Formula & Symmetry & Case & Method & Remark & Result & lab value \\
\hline
K2AuH & R-3m & - & PET-MAD-S 1.6 (machine-learned potential) & - & volume 29.1 Å³ per atom & - \\
ordered In0.2Ga0.8P & No. 119 & - & PET-OMat-S+D3(BJ) (machine-learned potential) & - & elastic constant C44 56.11 GPa; Poisson's ratio (Hill average) 0.262; Vickers hardness (empirical estimate) 6.564 GPa; longitudinal speed of sound in a polycrystal 5.602 km/s; transverse speed of sound in a polycrystal 3.180 km/s; elastic Debye temperature 380.4 K & - \\
BaAl2 & No. 227 & - & PBEsol & - & density of states within about 0.2 eV of the Fermi level 0.564 states/eV per atom; Drude plasma energy (mean over directions) 4.853 eV; resistivity times mean free path, ρλ (mean over directions) 14.34 10⁻¹⁶ Ω m² & - \\
Y2AgSi & No. 38 & - & HSE06 & - & lowest optical phonon at the zone centre (negative if imaginary) 110.1 cm⁻¹ & - \\
LaPtNiSi & R3m & on the lattice of LaPtNiAl & LDA & - & density of states within about 0.2 eV of the Fermi level 0.498 states/eV per atom; mean Fermi velocity 5.538 10⁵ m/s & - \\
Ba2LaTaO6 & C2/m & at 5 GPa & r2SCAN & without LO-TO splitting & highest zone-center phonon frequency 813 cm⁻¹ & - \\
B2NP & No. 156 & +3% biaxial strain in the (11-20) plane & GFN1-xTB (tight binding) & - & energy relative to the unstrained cell 26.44 meV/atom; mean in-plane stress, positive in tension 14.77 GPa & - \\
MoAl5 & No. 182 & - & PBEsol+DMFT & - & largest lasting moment of a d shell in the paramagnet 0.070 μB; largest instantaneous moment of a d shell 1.727 μB; mass enhancement of the quasiparticles 1.056 & - \\
Na3TeF & No. 221 & at 6 GPa & GW (G0W0@LDA) & - & calculated smallest direct gap 4.904 eV & - \\
CsRb3Sr2Ca2As4 & No. 42 & - & r2SCAN0 & - & calculated band gap 2.59 eV & - \\
Ba3Hf2ZrO9 & No. 164 & - & PBEsol & - & mean electron effective mass 0.47 electron masses & - \\
Ni2B & No. 140 & - & PET-MAD-S 1.6 (machine-learned potential) & without LO-TO splitting & highest zone-center phonon frequency 483 cm⁻¹ & - \\
TiSnS2Se2 & No. 6 & at 6 GPa & r2SCAN & - & density of states within about 0.2 eV of the Fermi level 0.195 states/eV per atom & - \\
KCN & No. 59 & +6.75% shear strain between [001] and [100] & HSE06+BSE & - & binding energy of the lowest direct exciton 3.162 eV; energy of the lowest bright exciton 3.837 eV; refractive index at 589 nm with excitons 1.557 & unstrained KCN (cubic, Fm-3m): refractive index = 1.41 (at 589 nm) \\
HfZrMoIr & No. 216 & - & PET-OMat-S (machine-learned potential) & - & shear modulus (Hill average) 71.94 GPa; Young's modulus (Hill average) 190.9 GPa; elastic constant C11 311.3 GPa; elastic constant C12 120.3 GPa; elastic constant C44 59.44 GPa; Poisson's ratio (Hill average) 0.327 & - \\
In3Sn2 & No. 164 & - & HSE03 & without LO-TO splitting & highest zone-center phonon frequency 120 cm⁻¹ & - \\
Zr3Au6Fe2Co & No. 12 & - & r2SCAN & - & bulk modulus 175 GPa & - \\
Ca4MgTe5 & No. 71 & - & LDA & - & volume 29.5 Å³ per atom & - \\
Ca2ZnTe3 & P6322 & - & r2SCAN+SOC & - & volume 30.0 Å³ per atom & - \\
NaAuTe & No. 216 & - & HSEsol & - & volume 24.1 Å³ per atom & NaAuTe (P63/mmc): volume = 25.54 Å³/atom (diffraction) \\
SrAl2Te4 & No. 125 & -2% biaxial strain in the (110) plane & PBEsol & - & calculated smallest direct gap 1.127 eV & - \\
Ca2CdO3 & No. 164 & - & LDA & - & volume 12.8 Å³ per atom & - \\
Bi3S3O2 & No. 139 & +2.4% biaxial strain in the (001) plane, other dimensions held & r2SCAN+D3(BJ) & - & lowest optical phonon at the zone centre (negative if imaginary) -80.71 cm⁻¹ & - \\
MgHg4STe4 & No. 44 & -3% uniaxial strain along [001] & r2SCAN & - & longest distance from Hg to its first shell of neighbours 2.842 Å; mean transverse strain 1.181 % & - \\